{"formula": "Cu2InGaTe4", "sg": "I-4, no. 82", "case": "+1.5% equibiaxial strain in (110)", "observed": "Cu2InGaTe4 (alloy, I-42d): band gap = 1.27 eV (film, optical absorption)", "xc": "TASK", "calculated minimum direct energy gap [eV]": 0.775}
{"formula": "AgGeTaO5", "sg": "C2/c", "xc": "DSH+SOC", "calculated minimum direct energy gap [eV]": 5.375}